{"compound": "Ni2GeO4", "space_group": "Fd-3m", "system": "Cr substituting for Ni, 1 in 8", "method": "r²SCAN+rVV10", "remark": "doubtful: the moment doesn't fit the electron count, so bands are partly filled on this k-mesh", "calculated widest gap near the Fermi level [eV]": 2.019, "calculated gap between filled and empty levels [eV]": 0.000}
{"compound": "cubic SnBaO3", "system": "B_{Sn}, 1 in 8", "measured": "undoped SnBaO3 (perovskite, Pm-3m): band gap 3.1 eV", "method": "PBEsol+D3(BJ)", "calculated widest gap near the Fermi level [eV]": 1.169, "calculated gap between filled and empty levels [eV]": 0.000}
{"compound": "Ca3SiO", "space_group": "Imma", "measured": "band gap 0.87 eV (powder, diffuse reflectance)", "method": "r²SCAN+D3(BJ)", "calculated widest gap near the Fermi level [eV]": 0.305, "calculated gap between filled and empty levels [eV]": 0.305}
{"compound": "Ba3YSb3", "space_group": "C2/c", "system": "Ca substituting for Ba (4-fold site), 1 in 12", "method": "B3LYP", "calculated widest gap near the Fermi level [eV]": 1.339, "calculated gap between filled and empty levels [eV]": 1.339}
{"compound": "clinopyroxene MnCaSi2O6", "system": "Ga_{Si}, 1 in 8", "method": "DFT-HSE06", "remark": "not the ground state", "calculated widest gap near the Fermi level [eV]": 2.720, "calculated gap between filled and empty levels [eV]": 0.372, "net spin moment of the cell [μB]": 19, "largest spin moment on one atom [μB]": 4.407}
{"compound": "SbFeO2F2", "space_group": "C2/c", "method": "r²SCAN+rVV10", "calculated widest gap near the Fermi level [eV]": 1.245, "calculated gap between filled and empty levels [eV]": 1.245}
{"compound": "ordered Cd0.25Zn0.75S", "space_group": "P-4m2", "system": "Ga_{Zn} (site 1 of 2), 1 in 12", "measured": "Cd0.25Zn0.75S (alloy, P63mc): band gap 3.2 eV (film, optical absorption)", "method": "DFT-r2SCAN", "calculated widest gap near the Fermi level [eV]": 1.943, "calculated gap between filled and empty levels [eV]": 0.000}
{"compound": "In4GaAl3N8", "space_group": "Cm", "method": "DFT-HSE06", "calculated widest gap near the Fermi level [eV]": 1.942, "calculated gap between filled and empty levels [eV]": 1.942}
{"compound": "Ag3Rb2FrAs2", "space_group": "R-3m", "system": "Si_{As}, 1 in 8", "method": "RS-DDH", "remark": "doubtful: the k-mesh, or the interpolation on it, may be too coarse", "calculated widest gap near the Fermi level [eV]": 0.722, "calculated gap between filled and empty levels [eV]": 0.722}
{"compound": "ordered Li3As0.5Sb0.5", "space_group": "P-6m2", "system": "neutral F_{i}, 24-atom cell", "method": "TASK", "calculated widest gap near the Fermi level [eV]": 1.571, "calculated gap between filled and empty levels [eV]": 0.000}
{"compound": "ScY3O6", "space_group": "R-3", "system": "Ti_{Y}, 1 in 12", "method": "DFT-HSE06", "calculated widest gap near the Fermi level [eV]": 3.030, "calculated gap between filled and empty levels [eV]": 3.030, "net spin moment of the cell [μB]": 1, "largest spin moment on one atom [μB]": 0.755}
{"compound": "Bi2S3", "space_group": "P-1", "system": "neutral V_{S} (5-fold site), 30-atom cell", "measured": "undoped Bi2S3 (phase not stated): band gap 1.3 eV (direct, approximate)", "method": "DFT-HSE06", "calculated widest gap near the Fermi level [eV]": 0.655, "calculated gap between filled and empty levels [eV]": 0.655}